Simulation summary

1. Mg2CdS3 (space group Cmc21, no. 36): r²SCAN+rVV10 bulk modulus 61 GPa
2. ScRhSb (space group Pnma), (101) surface: r2SCAN work function 3.75 eV
3. InNb6Te8 (space group P-6, no. 174): r2SCAN density 7.57 g/cm³, energy above competing phases 22 meV/atom, cohesive energy 4.44 eV/atom, states at Fermi level 0.34 per eV per atom
4. Ca2SnO4 (space group Pbca), (100) surface: r2SCAN surface energy 1.19 J/m²
5. Y2Pd5Cu5 (space group Pmmm): r2SCAN magnetic moment 0.00 μB per atom
6. Sc5SbSe4 (space group Immm): r2SCAN volume 21.4 Å³ per atom
7. Zr5CuBi3 (space group P63/mcm, no. 193): PBEsol volume 21.2 Å³ per atom; vs measured: volume 22.81 Å³/atom (293 K, diffraction)
8. WHg7As8P8 (space group P1, no. 1): r²SCAN+rVV10 bulk modulus 41 GPa
9. CoBeSi2P4 (space group I-4, no. 82): r2SCAN largest atomic moment 2.06 μB, magnetisation 0.25 T
10. MgCl2·2H2O (space group C2/m, no. 12): r²SCAN+rVV10 volume 12.2 Å³ per atom; vs measured: volume 12.65 Å³/atom (298 K, diffraction)
11. NaLiCdO2 (space group C2/m, no. 12): r2SCAN volume 11.6 Å³ per atom
12. Pd5Se2 (space group C2/c, no. 15): r2SCAN formation energy -0.20 eV per atom
13. Zn7In16VO32 (space group P-43m): r²SCANh calculated band gap 0.00 eV
14. Mg2TiRh3 (space group P-3m1): r2SCAN formation energy -0.73 eV per atom
15. Ra3SiO5 (space group I4/mcm): r2SCAN bulk modulus 75 GPa
16. MnPt6Zn5(112) slab (space group Cmmm, no. 65): r2SCAN surface energy 1.71 J/m²
17. Ho2NiSi3(012) slab (space group Fmmm, no. 69), non-spin-polarized: r2SCAN surface energy 1.45 J/m²
18. Y2Ni3 (space group Cmce), (010) surface: the study of adsorption in HSE06 (starting from r²SCAN's structures) adsorption energy of H by HSE06 -0.80 eV, adsorption energy of CO by HSE06 -2.501 eV, adsorption energy of H less that of CO by HSE06 1.70 eV
19. bismuth oxytelluride (space group I4/mmm, no. 139): PBEsol density 9.65 g/cm³, energy above competing phases -42 meV/atom, states at Fermi level 0.04 per eV per atom
20. calcium metaplumbate (space group Pnma, no. 62): HSE06 calculated least direct gap 1.71 eV
21. Nd2SiP(111) slab (space group Cmcm, no. 63): the study of adsorption in HSE06+D4 (starting from r²SCAN's structures) adsorption energy of O by HSE06+D4 -1.75 eV, adsorption energy of S by HSE06+D4 -2.49 eV, adsorption energy of O less that of S by HSE06+D4 0.733 eV
22. Y2BC2 (space group I4/mmm), (105) surface: r²SCAN+rVV10 work function 2.94 eV
23. Ag3NSeO3 (space group R3c): HSE06 with spin-orbit coupling where it matters, over all directions electron effective mass 0.46 electron masses
24. half-Heusler LiCdP: r2SCAN bulk modulus 59 GPa
25. ordered Mg0.75Zn0.25Te (space group I-42m, no. 121): a fit to the RPA's screening (on r²SCAN's bands) inverse range of the screening 1.11 Å⁻¹
26. BaSb2B2O7 (space group R32, no. 155): G0W0 with the Bethe-Salpeter equation (from r²SCAN) (remark: estimated for the indirect exciton, with the direct one at 4.42 eV) calculated optical gap by G0W0 and the Bethe-Salpeter equation 3.86 eV
27. Pr2PtO4 (space group Cmce): r2SCAN volume 14.9 Å³ per atom
28. BiGe2Te4 (space group C2/m, no. 12): r²SCAN+rVV10 volume 31.0 Å³ per atom
29. Sr2TaN3(010) slab (space group C2/c, no. 15): r2SCAN surface energy 0.76 J/m²
30. Tm2Ni2In(111) slab (space group Cmmm, no. 65), non-spin-polarized: r2SCAN work function 3.70 eV
31. Pb2Ta2O7 (space group Cmc21): HSE06 calculated band gap 4.11 eV
32. Sc5As4Te(105) slab (space group Immm, no. 71): r2SCAN surface energy 0.66 J/m²